DFT results

B$_6$CdO$_{18}$SnSr$_6$ [R$\bar{3}$]; r²SCANh; volume 12.4 Å³/atom
Ca2IrO5 [Pnma]; r2SCAN; volume 12.5 Å³/atom
C$_2$SbTi$_3$ [P6$_3$/mmc]; r2SCAN; volume 13.2 Å³/atom
Ga3PSe3 [R3m]; r²SCAN+rVV10; volume 22.9 Å³/atom
Ta$_3$W [Immm]; r2SCAN; volume 17.4 Å³/atom
HILi$_2$O [Pnma]; HSE06+D3; volume 17.6 Å³/atom [experiment: volume 19.12 Å³/atom (diffraction)]
Sr3In2P4 [Pnnm]; r2SCAN; volume 27.1 Å³/atom
ordered Ge$_{0.4375}$Si$_{0.5625}$ [P1]; HSE06; volume 21.2 Å³/atom
Ga2Se [P-3m1]; r²SCAN+rVV10; volume 20.4 Å³/atom
F$_4$La$_2$Se [R$\bar{3}$m]; r2SCAN; volume 16.8 Å³/atom
ScV2O6 [Cm]; r²SCANh; volume 13.3 Å³/atom
5H-AlCaSi; r2SCAN; volume 22.2 Å³/atom
ordered In$_{0.75}$Ga$_{0.25}$P [P$\bar{4}$3m]; r2SCAN; volume 24.3 Å³/atom
CaCuP [P6$_3$/mmc]; r2SCAN; volume 18.3 Å³/atom
CdS [P6222]; HSE06+D3; volume 21.6 Å³/atom [experiment: CdS (F-43m): volume 24.81 Å³/atom (diffraction)]
NaP5 [Pnma]; r2SCAN; volume 21.1 Å³/atom
Al$_8$W$_3$ [C2/m], spin-unpolarized; r2SCAN; volume 15.2 Å³/atom
FLi$_4$O$_4$V [P2$_1$]; r2SCAN; volume 10.4 Å³/atom
BiHgO$_3$ [R3]; r2SCAN; volume 14.9 Å³/atom
tungsten(IV) telluride (WTe$_2$) [R3m]; HSE06+D3; volume 23.2 Å³/atom
trilithium hexafluoroferrate (Li$_3$FeF$_6$) [R$\bar{3}$]; r2SCAN; volume 10.4 Å³/atom
Ba3Sn2O7 [I4/mmm]; r²SCANh; volume 15.3 Å³/atom
GePRu$_2$ [P2$_1$/c]; r2SCAN; volume 14.0 Å³/atom
La$_2$MgMnO$_6$ [P2$_1$/c]; r2SCAN; volume 11.7 Å³/atom
Ti4SnO10 [P-1]; r2SCAN; volume 10.8 Å³/atom
Li7SbO6 [R3]; r2SCAN; volume 9.2 Å³/atom [experiment: volume 9.05 Å³/atom (diffraction)]
SeZr$_2$ [Pnnm]; r2SCAN; volume 20.3 Å³/atom [experiment: volume 19.91 Å³/atom (diffraction)]
Co$_2$In$_3$ [P$\bar{3}$m1], spin-unpolarized; r2SCAN; volume 17.4 Å³/atom
stannite-type CuGaSe$_4$Zn$_2$; r2SCAN; volume 22.2 Å³/atom
Cu$_2$In$_3$La$_3$ [Cmcm]; r2SCAN; volume 26.2 Å³/atom
Be$_2$N$_3$P [Cmc2$_1$]; r2SCAN; volume 7.8 Å³/atom
Hf3Al4C6 [R-3m]; r2SCAN; volume 11.9 Å³/atom